DFT results

LDA run on KLaO2 (R-3m) finished: VRH shear modulus G = 41.14 GPa, E_Hill = 105.1 GPa, stiffness matrix element C11 = 177.9 GPa, stiffness matrix element C12 = 65.76 GPa, stiffness matrix element C13 = 39.95 GPa
PET-OMAD-S (machine-learned potential) run on CdHgTe2 (P3m1) finished: VRH shear modulus G = 11.69 GPa, E_Hill = 31.93 GPa, stiffness matrix element C11 = 56.25 GPa, stiffness matrix element C12 = 35.00 GPa, stiffness matrix element C13 = 26.78 GPa, stiffness matrix element C33 = 66.15 GPa
SevenNet-0 (machine-learned potential) run on intermetallic MoCo2Al (P4/mmm) finished: VRH shear modulus G = 40.15 GPa, E_Hill = 109.9 GPa, stiffness matrix element C11 = 173.4 GPa, stiffness matrix element C12 = 94.74 GPa, stiffness matrix element C13 = 130.7 GPa, stiffness matrix element C33 = 238.0 GPa
PBEsol run on zincblende GeC finished: VRH shear modulus G = 152.7 GPa, E_Hill = 359.6 GPa, frequency of the highest optical mode at Γ in the computed cell = 747.0 cm^-1, enthalpy of mixing ΔH_mix with respect to pure Fd-3m germanium and Fd-3m carbon = 359.3 meV atom⁻¹, polycrystalline Poisson's ratio ν (Hill average) = 0.178, longitudinal sound velocity v_l (polycrystalline) = 8.115 km/s
PBEsol run on wolframite-type ScTaO4 (P2/c) finished: VRH shear modulus G = 74.42 GPa, E_Hill = 196.7 GPa, polycrystalline Poisson's ratio ν (Hill average) = 0.322, longitudinal sound velocity v_l (polycrystalline) = 6.396 km/s, shear sound speed (polycrystalline) = 3.280 km/s
PET-OMAD-S (machine-learned potential) run on BaHg (Pm-3m) finished: VRH shear modulus G = 14.06 GPa, E_Hill = 35.88 GPa, stiffness matrix element C11 = 41.98 GPa, stiffness matrix element C12 = 18.98 GPa, stiffness matrix element C44 = 16.09 GPa, polycrystalline Poisson's ratio ν (Hill average) = 0.276
PBEsol run on CaCN2 (R-3m) finished: VRH shear modulus G = 19.28 GPa, E_Hill = 53.28 GPa, stiffness matrix element C11 = 103.7 GPa, stiffness matrix element C12 = 38.32 GPa, stiffness matrix element C13 = 56.82 GPa
MACE-MPA-0 (machine-learned potential) run on intermetallic TiWRuIr (P4mm) finished: VRH shear modulus G = 56.33 GPa, E_Hill = 155.5 GPa, stiffness matrix element C11 = 224.6 GPa, stiffness matrix element C12 = 199.4 GPa, stiffness matrix element C13 = 209.9 GPa, stiffness matrix element C33 = 313.1 GPa
PET-OMAD-S (machine-learned potential) run on Ba3PbF8 (barium lead fluoride) (Pm-3m) finished: VRH shear modulus G = 18.72 GPa, E_Hill = 50.76 GPa, frequency of the highest optical mode at Γ in the computed cell = 308.6 cm^-1, alloy formation enthalpy from the Fm-3m parent compounds PbF2 and BaF2 = 2.489 meV atom⁻¹, polycrystalline Poisson's ratio ν (Hill average) = 0.356, longitudinal sound velocity v_l (polycrystalline) = 3.850 km/s
PBE+D3(BJ) run on GeSSe (P3m1), ε_[0001] = -1%, uniaxial finished: VRH shear modulus G = 22.27 GPa, E_Hill = 56.61 GPa, stiffness matrix element C11 = 125.5 GPa, stiffness matrix element C12 = 42.53 GPa, stiffness matrix element C13 = 20.50 GPa, stiffness matrix element C33 = 34.63 GPa
PBEsol run on B20 CoSi (P213), at 3 GPa finished: VRH shear modulus G = 133.5 GPa, E_Hill = 341.2 GPa, stiffness matrix element C11 = 430.8 GPa, stiffness matrix element C12 = 168.6 GPa, stiffness matrix element C44 = 135.2 GPa, polycrystalline Poisson's ratio ν (Hill average) = 0.278; vs measured: CoSi (P213) at ambient pressure: C11 345.3 GPa (single crystal, 300 K), C12 131.3 GPa (single crystal, 300 K), C44 118.5 GPa (single crystal, 6.5 K, sound velocities)
MACE-MPA-0 (machine-learned potential) run on MoSiC2 (P-4m2) finished: VRH shear modulus G = 68.84 GPa, E_Hill = 179.7 GPa, stiffness matrix element C11 = 282.9 GPa, stiffness matrix element C12 = 45.40 GPa, stiffness matrix element C13 = 111.6 GPa, stiffness matrix element C33 = 290.9 GPa
PBEsol run on BaS (barium sulfide) (Fm-3m), at the lattice parameters of SrS finished: VRH shear modulus G = 30.74 GPa, E_Hill = 83.60 GPa, stiffness matrix element C11 = 234.8 GPa, stiffness matrix element C12 = 31.43 GPa, stiffness matrix element C44 = 9.60 GPa
PET-OMAD-S (machine-learned potential) run on BeZnS2 (P-4m2) finished: VRH shear modulus G = 45.90 GPa, E_Hill = 116.5 GPa, stiffness matrix element C11 = 152.0 GPa, stiffness matrix element C12 = 33.21 GPa, stiffness matrix element C13 = 64.73 GPa, stiffness matrix element C33 = 128.2 GPa
PET-OMAD-S (machine-learned potential) run on ordered AlSb0.5As0.5 (P-4m2) finished: VRH shear modulus G = 32.49 GPa, E_Hill = 82.04 GPa, frequency of the highest optical mode at Γ in the computed cell = 362.9 cm^-1, alloy formation enthalpy from the F-43m parent compounds AlAs and AlSb = 25.83 meV atom⁻¹, polycrystalline Poisson's ratio ν (Hill average) = 0.263, longitudinal sound velocity v_l (polycrystalline) = 5.012 km/s
optB86b-vdW run on Ru2AlSi (P4/mmm), 1 + 1 superlattice finished: VRH shear modulus G = 121.8 GPa, E_Hill = 312.3 GPa, direction-averaged ω_p = 6.473 eV, Drude plasma frequency for light polarized in the basal plane = 6.597 eV, intraband plasma frequency ω_p (E ∥ c) = 6.218 eV, orientationally averaged ρλ figure of merit = 9.222 10⁻¹⁶ Ω m²